Computed values

At the DFT-PBEsol level, La3AlC (Pm-3m) shows a ν (Hill average) of 0.257, a speed of sound (longitudinal, polycrystalline) of 4.351 km s⁻¹, a speed of sound (shear waves, polycrystal) of 2.489 km s⁻¹ and an elastic Debye temperature θD of 274.4 K.
According to DFT-PBEsol, NaCl-type strontium monoselenide has a ν (Hill average) of 0.235, a speed of sound (longitudinal, polycrystalline) of 4.264 km s⁻¹, a speed of sound (shear waves, polycrystal) of 2.510 km s⁻¹ and an elastic Debye temperature θD of 266.9 K.
According to DFT-r2SCAN, Cs2SeBr6 (cesium hexabromoselenate(IV)) (Fm-3m) has a ν (Hill average) of 0.257, a speed of sound (longitudinal, polycrystalline) of 2.207 km s⁻¹, a speed of sound (shear waves, polycrystal) of 1.263 km s⁻¹ and an elastic Debye temperature θD of 126.8 K.
In experiments on PbSe (Fm-3m), the Poisson's ratio is 0.29 (rock salt, ultrasonic sound velocity), the longitudinal speed of sound is 3220 m/s (NaCl type), the transverse speed of sound is 1750 m/s (300 K, ultrasonic pulse-echo) and the Debye temperature is 138 K (cubic, single crystal). At the vdW-DF-cx level, rock-salt PbSe (Fm-3m) shows a ν (Hill average) of 0.264, a speed of sound (longitudinal, polycrystalline) of 3.424 km s⁻¹, a speed of sound (shear waves, polycrystal) of 1.939 km s⁻¹ and an elastic Debye temperature θD of 208.2 K.
In the lab, BP (F-43m) shows a Poisson's ratio of 0.19, a microindentation hardness of 37 GPa (sphalerite, low-temperature form) and a Debye temperature of 985 K. According to DFT-PBEsol, zinc-blende BP (F-43m) has a ν (Hill average) of 0.134, a HV (empirical estimate) of 24.73 GPa, a speed of sound (longitudinal, polycrystalline) of 11.35 km s⁻¹, a speed of sound (shear waves, polycrystal) of 7.383 km s⁻¹ and an elastic Debye temperature θD of 1066 K.
Experiment gives AgCl (Fm-3m) a Poisson's ratio of 0.41 (cerargyrite), a longitudinal speed of sound of 3.132 km/s (rock salt, 293 K, Hill average of single-crystal constants, ultrasonic pulse), a transverse speed of sound of 1.194 km/s (rock salt, 295 K, Hill average of single-crystal elastic constants, ultrasonic pulse) and a Debye temperature of 183 K. According to LAK, rock-salt AgCl (Fm-3m) has a ν (Hill average) of 0.413, a speed of sound (longitudinal, polycrystalline) of 3.327 km s⁻¹, a speed of sound (shear waves, polycrystal) of 1.279 km s⁻¹ and an elastic Debye temperature θD of 152.0 K.
According to DFT-PBEsol, PdCd3 (Pm-3m) has a ν (Hill average) of 0.370, a speed of sound (longitudinal, polycrystalline) of 3.787 km s⁻¹, a speed of sound (shear waves, polycrystal) of 1.719 km s⁻¹ and an elastic Debye temperature θD of 220.3 K.
At the DFT-r2SCAN level, spinel cadmium aluminum selenide shows a ν (Hill average) of 0.322, a speed of sound (longitudinal, polycrystalline) of 4.707 km s⁻¹, a speed of sound (shear waves, polycrystal) of 2.412 km s⁻¹ and an elastic Debye temperature θD of 283.2 K.
According to PBE+D3(BJ), LiAgTe (F-43m) has a ν (Hill average) of 0.367, a speed of sound (longitudinal, polycrystalline) of 3.284 km s⁻¹, a speed of sound (shear waves, polycrystal) of 1.505 km s⁻¹ and an elastic Debye temperature θD of 177.6 K.
Experimentally, InP (F-43m) has a Poisson's ratio of 0.292 (isotropic average of measured elastic constants), a microindentation hardness of 4.3 GPa (300 K), a longitudinal speed of sound of 5.13 km/s (zincblende, 300 K), a transverse speed of sound of 3.1 km/s and a Debye temperature of 420 K. According to AM05, zinc-blende indium(III) phosphide (F-43m) has a ν (Hill average) of 0.282, a HV (empirical estimate) of 4.939 GPa, a speed of sound (longitudinal, polycrystalline) of 4.772 km s⁻¹, a speed of sound (shear waves, polycrystal) of 2.631 km s⁻¹ and an elastic Debye temperature θD of 296.1 K.
Experimentally, Mg2Si (Fm-3m) has a Poisson's ratio of 0.18 and a Debye temperature of 398 K. According to DFT-r2SCAN, Mg2Si (dimagnesium silicide) (Fm-3m) has a ν (Hill average) of 0.161, a speed of sound (longitudinal, polycrystalline) of 7.961 km s⁻¹, a speed of sound (shear waves, polycrystal) of 5.060 km s⁻¹ and an elastic Debye temperature θD of 598.4 K.
At the DFT-r2SCAN level, Ba2OsGaO6 (Fm-3m) (remark: not the ground state) shows a ν (Hill average) of 0.279, a speed of sound (longitudinal, polycrystalline) of 5.991 km s⁻¹, a speed of sound (shear waves, polycrystal) of 3.319 km s⁻¹ and an elastic Debye temperature θD of 470.5 K.
In experiments on Sn (Fd-3m), the Debye temperature is 210 K (gray, calorimetric, low-temperature limit). In experiments on Sn (I41/amd), the Knoop hardness is 7.2 kgf/mm² (polycrystal, 25 g load) and the longitudinal speed of sound is 3320 m/s, or 3.32 km/s (298 K, rolled). In experiments on Sn (tetragonal, I41/amd), the Poisson's ratio is 0.33 (298 K). In experiments on Sn (β-Sn (white), I41/amd), the transverse speed of sound is 1650 m/s (293 K). According to DFT-PBEsol, α-Sn (Fd-3m) has a ν (Hill average) of 0.273, a HV (empirical estimate) of 3.337 GPa, a speed of sound (longitudinal, polycrystalline) of 3.531 km s⁻¹, a speed of sound (shear waves, polycrystal) of 1.975 km s⁻¹ and an elastic Debye temperature θD of 200.5 K.
In experiments on AlSb (F-43m), the Poisson's ratio is 0.26 (polycrystal, 298 K), the Knoop hardness is 4 GPa, the longitudinal speed of sound is 4.85 km/s (298 K), the transverse speed of sound is 2.84 km/s and the Debye temperature is 292 K. According to DFT-r2SCAN, AlSb (F-43m) has a ν (Hill average) of 0.257, a HV (empirical estimate) of 4.882 GPa, a speed of sound (longitudinal, polycrystalline) of 4.864 km s⁻¹, a speed of sound (shear waves, polycrystal) of 2.782 km s⁻¹ and an elastic Debye temperature θD of 297.6 K.
According to DFT-PBEsol, rock-salt yttrium monoarsenide (Fm-3m) has a ν (Hill average) of 0.232, a speed of sound (longitudinal, polycrystalline) of 5.201 km s⁻¹, a speed of sound (shear waves, polycrystal) of 3.072 km s⁻¹ and an elastic Debye temperature θD of 352.4 K.
As measured, ZnTe (F-43m) has a Poisson's ratio of 0.31, a longitudinal speed of sound of 3.8 km/s (298 K) and a Debye temperature of 225.3 K (from elastic constants, ultrasonic elastic constants at low temperature). According to PBEsol+D3(BJ)+SOC, zinc-blende ZnTe has a ν (Hill average) of 0.307, a speed of sound (longitudinal, polycrystalline) of 3.855 km s⁻¹, a speed of sound (shear waves, polycrystal) of 2.035 km s⁻¹ and an elastic Debye temperature θD of 225.7 K.
As measured, PbS (Fm-3m) has a Poisson's ratio of 0.28 (galena, isotropic mean value for mineral), a longitudinal speed of sound of 3460 m/s (NaCl type), a transverse speed of sound of 1900 m/s, or 1.9 km/s (300 K, ultrasonic pulse-echo) and a Debye temperature of 228 K. According to optB88-vdW, galena (PbS) (Fm-3m) has a ν (Hill average) of 0.256, a speed of sound (longitudinal, polycrystalline) of 3.583 km s⁻¹, a speed of sound (shear waves, polycrystal) of 2.053 km s⁻¹ and an elastic Debye temperature θD of 224.7 K.
According to DFT-PBEsol, half-Heusler ScNiSb has a ν (Hill average) of 0.237, a speed of sound (longitudinal, polycrystalline) of 5.590 km s⁻¹, a speed of sound (shear waves, polycrystal) of 3.280 km s⁻¹ and an elastic Debye temperature θD of 410.9 K.
According to PW91, half-Heusler ScNiBi (F-43m) has a ν (Hill average) of 0.253, a speed of sound (longitudinal, polycrystalline) of 4.363 km s⁻¹, a speed of sound (shear waves, polycrystal) of 2.507 km s⁻¹ and an elastic Debye temperature θD of 303.6 K.
Measurements on SnSe (Pnma) find a Poisson's ratio of 0.37 (ultrasonic pulse echo) and a transverse speed of sound of 1250 m/s (ultrasonic pulse echo). Measurements on SnSe (phase not stated) find a Debye temperature of 210 K (80 K). Measurements on SnSe (α, Pnma) find a longitudinal speed of sound of 2717 m/s. According to r2SCAN+SOC, rock-salt tin(II) selenide (Fm-3m) has a ν (Hill average) of 0.251, a speed of sound (longitudinal, polycrystalline) of 3.989 km s⁻¹, a speed of sound (shear waves, polycrystal) of 2.301 km s⁻¹ and an elastic Debye temperature θD of 253.0 K.
At the DFT-PBE level, Mn6FeCu (Pm-3) (remark: doubtful) shows a ν (Hill average) of 0.342, a speed of sound (longitudinal, polycrystalline) of 6.711 km s⁻¹, a speed of sound (shear waves, polycrystal) of 3.285 km s⁻¹ and an elastic Debye temperature θD of 496.7 K.
In experiments on HfZn2 (Fd-3m), the Debye temperature is 289 K (cubic Laves phase, MgCu2 type, polycrystal, calorimetric, at 0 K, zero field). According to DFT-PBEsol, cubic Laves phase HfZn2 has a ν (Hill average) of 0.282, a speed of sound (longitudinal, polycrystalline) of 4.414 km s⁻¹, a speed of sound (shear waves, polycrystal) of 2.433 km s⁻¹ and an elastic Debye temperature θD of 321.8 K.
In the lab, BaTiO3 (P4mm) shows a Poisson's ratio of 0.325 (298 K), a longitudinal speed of sound of 5.3 km/s (piezoelectric transducer material) and a transverse speed of sound of 3160 m/s (298 K, poled ceramic, constant D). According to DFT-PBE, cubic barium titanium oxide has a ν (Hill average) of 0.232, a speed of sound (longitudinal, polycrystalline) of 7.152 km s⁻¹, a speed of sound (shear waves, polycrystal) of 4.224 km s⁻¹ and an elastic Debye temperature θD of 592.8 K.
In experiments on CaSiO3 (wollastonite, P-1), the longitudinal speed of sound is 7.48 km/s, the transverse speed of sound is 4.26 km/s and the Debye temperature is 594 K (from elastic constants). According to revPBE, cubic monocalcium silicate perovskite (Pm-3m) has a ν (Hill average) of 0.201, a speed of sound (longitudinal, polycrystalline) of 9.770 km s⁻¹, a speed of sound (shear waves, polycrystal) of 5.979 km s⁻¹ and an elastic Debye temperature θD of 923.8 K.
In experiments on CuI (F-43m), the longitudinal speed of sound is 2.797 km/s (zincblende, single crystal, 300 K, Hill average of single-crystal constants, ultrasonic pulse) and the Debye temperature is 168 K (polycrystal, calorimetric, adiabatic calorimetry from 5 K). According to PBE+D3, gamma-CuI (F-43m) has a ν (Hill average) of 0.376, a speed of sound (longitudinal, polycrystalline) of 3.332 km s⁻¹, a speed of sound (shear waves, polycrystal) of 1.486 km s⁻¹ and an elastic Debye temperature θD of 164.5 K.
In experiments on Sb (R-3m), the Poisson's ratio is 0.33 (293 K). At the AM05 level, simple cubic elemental antimony shows a ν (Hill average) of 0.334.
Experiment gives AlN (P63mc) a longitudinal speed of sound of 10500 m/s, or 10.5 km/s (ceramic), a transverse speed of sound of 6280 m/s (ceramic) and a Debye temperature of 1000 K (calorimetric, Debye fit to Cp over wide temperature range). Experiment gives AlN (hexagonal, P63mc) a Poisson's ratio of 0.25 (ceramic). According to PBEsol+D3, AlN (Fm-3m) has a ν (Hill average) of 0.147, a speed of sound (longitudinal, polycrystalline) of 11.96 km s⁻¹, a speed of sound (shear waves, polycrystal) of 7.695 km s⁻¹ and an elastic Debye temperature θD of 1245 K.
At the DFT-PBEsol level, NaTl3 (Pm-3m) shows a ν (Hill average) of 0.366, a speed of sound (longitudinal, polycrystalline) of 2.078 km s⁻¹, a speed of sound (shear waves, polycrystal) of 0.955 km s⁻¹ and an elastic Debye temperature θD of 106.7 K.
According to RPBE, Ga3BAs4 (P-43m) has a ν (Hill average) of 0.210, a HV (empirical estimate) of 7.267 GPa, a speed of sound (longitudinal, polycrystalline) of 5.119 km s⁻¹, a speed of sound (shear waves, polycrystal) of 3.101 km s⁻¹ and an elastic Debye temperature θD of 366.6 K.
According to DFT-PBEsol, Mg4SnSiO8 (F-43m) has a ν (Hill average) of 0.283, a speed of sound (longitudinal, polycrystalline) of 7.964 km s⁻¹, a speed of sound (shear waves, polycrystal) of 4.382 km s⁻¹ and an elastic Debye temperature θD of 665.9 K.
According to DFT-PBEsol, cubic PbMoO3 has a ν (Hill average) of 0.377, a speed of sound (longitudinal, polycrystalline) of 5.515 km s⁻¹, a speed of sound (shear waves, polycrystal) of 2.454 km s⁻¹ and an elastic Debye temperature θD of 354.6 K.
At the DFT-PBEsol level, CdO (Fm-3m) (remark: doubtful) shows a ν (Hill average) of 0.354 and a speed of sound (longitudinal, polycrystalline) of 5.069 km s⁻¹.